Sr2SeTe (space group R3m) by PBEsol+D3(BJ) -> atomic volume 43.3 A^3/atom
Sc2YAl2N5 (space group R3m), -1.5% biaxial strain parallel to (0001) by DFT-PBEsol (remark: without LO-TO splitting) -> highest Γ-point phonon frequency 710 cm-1
FeB (space group Cmcm) by HSE12s -> net magnetic moment μ 1.52 μ_B/atom [expt.: FeB (Pnma): saturation moment per atom 0.549 μB (powder, magnetometry)]
Cd2Hg2Se3Te (space group P3m1) by DFT-PBEsol -> atomic volume 29.9 A^3/atom
HfZrPt2Ga4 (space group Amm2), at a pressure of 4 GPa by MACE-MPA-0 (machine-learned potential) (remark: without LO-TO splitting) -> highest Γ-point phonon frequency 241 cm-1
Ta5NbC4 (space group P4/m), at a pressure of 3 GPa by DFT-PBEsol -> average DOS within approximately ±0.2 eV of the Fermi level 0.409 states/eV per atom
Ag2SbTe (space group P-6m2) by DFT-HSE06 -> heat of formation 0.07 eV atom⁻¹
Mg2SeTe (space group P4/mmm) by DFT-PBEsol (remark: without LO-TO splitting) -> highest Γ-point phonon frequency 244 cm-1
AlAsO4 (space group P3121), +1.5% biaxial strain in the (0001) plane, other dimensions held by PET-OMat-S (machine-learned potential) (remark: without LO-TO splitting) -> highest Γ-point phonon frequency 987 cm-1
LaAgZnSb2 (space group P3m1) by DFT-HSE06 -> calculated energy gap 0.31 eV
cubic CsO4Cl (space group F-43m) by DFT-r2SCAN -> heat of formation -0.74 eV atom⁻¹ [expt.: CsO4Cl (Pnma): formation enthalpy -443.1 kJ/mol (298 K)]
InAl4PAs4 (space group R3m), uniaxial strain ε = -0.75% along [0001] by DFT-r2SCAN -> strain energy 0.554 meV per atom, σ_uniaxial (tensile > 0) -1.010 GPa